According to GGA-PBEsol, tetragonal Pt4CoAl5 (space group P4/mmm) has a volume of 13.7 Å³/atom.

According to revTPSS, cubic Ca2AlNbO6 (space group Fm-3m) has a volume of 11.5 Å³/atom.

According to GGA-PBEsol, Au2SnP2 (space group P-3m1) has a volume of 19.3 Å³/atom.

According to PET-OMat-S (machine-learned potential), cubic uranium trisilicide (space group Pm-3m) has a volume of 16.2 Å³/atom. Experimentally, USi3 (Pm-3m) has a volume of 16.36 Å³/atom (diffraction).

According to r²SCAN, SnGe2C3Si2 (space group P1) (-2.4% biaxial strain in the (001) plane) has a volume of 13.9 Å³/atom.

At the rev-vdW-DF2 level, trigonal ZrW3S5Te3 (space group P3m1) shows a volume of 21.1 Å³/atom.

At the LDA level, trigonal ordered MgPbS0.5Se1.5 (space group P3m1) shows a volume of 29.5 Å³/atom.

At the PET-MAD-S 1.6+D3(BJ) (machine-learned potential) level, rhombohedral LaFCl2 (space group R3m) (uniaxial strain ε = +1% along [1-100]) shows a volume of 23.3 Å³/atom.

At the GGA-PBEsol level, tetragonal TaSiNi12Ga2 (space group I4/mmm) shows a volume of 11.1 Å³/atom.

According to PET-MAD-S 1.6 (machine-learned potential), Ti2Pd3NiGe3 (space group Amm2) (-0.75% biaxial strain in the (001) plane) has a volume of 15.0 Å³/atom.

At the GGA-PBEsol level, hexagonal Ti4PbC2Se (space group P-6m2) shows a volume of 14.1 Å³/atom.

According to rev-vdW-DF2, orthorhombic CuSnZn2O4 (space group Imm2) has a volume of 15.8 Å³/atom.

At the PET-OMat-S (machine-learned potential) level, orthorhombic Pt3CuZn4 (space group Cmcm) shows a volume of 14.3 Å³/atom.

At the r2SCAN+D3(BJ) level, triclinic C4Cl4S3 (space group P-1) (under biaxial strain of -0.75% in the (001) plane) shows a volume of 20.5 Å³/atom. When unstrained C4Cl4S3 (P-1) is measured, the volume is 21.18 Å³/atom (180 K, diffraction).

According to CHGNet 0.3.0+D3(BJ) (machine-learned potential), triclinic CH7F5N6O2S (space group P-1) (under an applied pressure of 3 GPa) (remark: doubtful: it relaxed to a cell whose proportions differ from the given one's by over 8%) has a volume of 8.4 Å³/atom. Experimentally, CH7F5N6O2S (P-1) at ambient pressure has a volume of 10.11 Å³/atom (293 K, diffraction).

According to r²SCAN, VPd3 (space group P63/mmc) (+0.75% biaxial strain in the (0001) plane) (remark: doubtful) has a volume of 14.6 Å³/atom. Measurements on unstrained VPd3 (I4/mmm) find a volume of 14.34 Å³/atom (diffraction).